GGA-PBEsol gives Mg2Zn3O5 [Imm2] (-3% biaxial strain in the (010) plane) a mean atomic volume of 11.5 Å3/atom. DFT-LDA gives orthorhombic Cd₃ZnTe₂Se₂ [Cmm2] (+1.5% axial strain in the [010] direction) a distance from Cd to its farthest first-shell neighbor of 2.757 angstrom and an average transverse strain of -0.529 %. WC gives rhombohedral Li₂NbOsN₆ [R-3] an electronic DOS in a window of about ±0.2 eV centered on the Fermi energy of 0.581 states/eV per atom. GFN1-xTB (tight binding) gives orthorhombic PbSe [Cmcm] (+2.4% axial strain in the [100] direction) (remark: doubtful: it relaxed to a cell whose proportions differ from the given one's by over 8%) a mean atomic volume of 26.1 Å3/atom. As measured, unstrained PbSe (Fm-3m) has a volume of 28.67 Å³/atom (298 K, diffraction). HSE06@PBE gives MgZnSe2 [R3m] a calculated smallest direct gap of 2.635 eV. B3LYP predicts that tetragonal CdMg₄O₅ [I-4m2] (under biaxial strain of -0.8% in the (001) plane) has a calculated Eg of 3.76 eV. DFT-LDA predicts that trigonal Al₂NP [P3m1] has a formation energy from the elements of -0.92 eV/atom. LDA (VWN) gives rhombohedral GaSnAs₂ [R-3m] (at 7.5 gigapascals) an electronic DOS in a window of about ±0.2 eV centered on the Fermi energy of 0.376 states/eV per atom.